DFT results

Crystal  Space group  System  Method  Remark  Result  measured
InBi2SbTe6  -  2D sheet, in-plane ε_xx = ε_yy = +1%  rSCAN  -  theoretical electronic band gap 0.8 eV  -
SnO  Pmn21  +2.4% biaxial strain in the (010) plane  rVV10  -  frequency of the lowest Γ-point optical mode (negative values denote imaginary frequencies) 94.58 cm^-1  -
HfTi2CN2  P3m1, No. 156  -  vdW-DF-cx  -  volume per atom 10 A^3/atom  -
Al4As3P  P-43m, No. 215  -  GGA-PBE  -  B_0 71 GPa  -
NiRbSiO4  Pna21, No. 33  -  PBE+U  -  net spin moment 0.0 μB per atom  -
GeS  -  sheet, +2.4% biaxial strain in its plane  PET-MAD-S 1.6 (machine-learned potential)  -  strain energy E_s 6.356 meV atom⁻¹; average in-plane stress (tensile positive) 0.959 N/m  -
BN  F-43m  -  GGA-PBE  -  m_h* (harmonic average over directions) 0.522 m_0  -
CsCl-type YMg  -  -  r²SCAN  -  volume per atom 28 A^3/atom  volume = 27.37 Å³/atom (diffraction)
NaLaHfZrO6  I-4  -  MACE-MPA-0 (machine-learned potential)  -  volume per atom 14 A^3/atom  -
Pt-Be-Ag compound Pt2BeAg  Fm-3m, No. 225  -  optB88-vdW  doubtful  density of states N(E) averaged over approximately E_F ± 0.2 eV 0.174 states/eV per atom  -
niobium nitride NbN  I41md, No. 109  -  GGA-PBEsol  -  C33 654.2 GPa; C44 227.4 GPa; ν_H 0.204; polycrystalline P-wave velocity 8.980 km/s; transverse wave speed c_T in a polycrystalline solid 5.475 km/s; Debye characteristic temperature from elastic data 818.2 K  NbN (hexagonal epsilon-NbN, P63/mmc): Poisson's ratio = 0.272 (ceramic, 300 K, ultrasonic interferometry), longitudinal speed of sound = 8.77 km/s (ceramic, 300 K, ultrasonic interferometry), transverse speed of sound = 4.91 km/s (ceramic, 300 K, ultrasonic interferometry); NbN (phase not stated): Debye temperature = 309 K
hafnium zirconium vanadium nitride HfZr2V2N5  R-3m, No. 166  -  GGA-PBEsol  -  lattice constant a 3.115 angstrom; c 37.12 angstrom; ρ 8.513 g/cm^3; mean NN distance 2.157 angstrom; min. V–1NN distance 2.090 angstrom; maximum first-shell bond length around vanadium 2.158 angstrom  -